Computed values

tetragonal ordered CaTe0.5Se0.5 (space group P4mm, no. 99), P4mm ordering, 50% unlike pairs by DFT-HSE06 -> computed min. direct gap 2.380 eV
orthorhombic ordered Ge0.125Si0.875 (space group Pmm2, no. 25), P = 2 GPa by DFT-HSE06 -> computed min. direct gap 1.212 eV
rock-salt NaBr (space group Fm-3m) by GW (G0W0 from PBE) -> computed min. direct gap 6.755 eV; vs observed: band gap 7.5 eV (rock-salt, approximate)
orthorhombic LaGe2NbO6 (space group Amm2, no. 38) by HSE06@PBE -> computed min. direct gap 4.435 eV
t-zirconium oxide, (001) biaxial strain, ε = -1.6% by DFT (LDA) -> computed min. direct gap 4.164 eV; vs observed: ZrO2 (tetragonal, P42/nmc): smallest direct gap 5.87 eV (film, nanostructure, 5 nm layers in Al2O3 nanolaminate, Al2O3 absorption subtracted, optical transmission and reflection)
trigonal ordered Mg0.5Zn0.5O (space group P3m1, no. 156) by GW (G0W0 from PBEsol) -> computed min. direct gap 3.589 eV; vs observed: Mg0.5Zn0.5O (alloy, P63mc): band gap 4.5 eV (film)
trigonal ordered AlP0.5Sb0.5 (space group P3m1, no. 156) by HSE06@PBE -> computed min. direct gap 0.796 eV
skutterudite CeRu4P12 by DFT (LDA) (remark: doubtful: the gap is so narrow that the bands may be crossed or inverted) -> computed min. direct gap 0.162 eV; vs observed: band gap 0.09 eV (filled skutterudite, resistivity)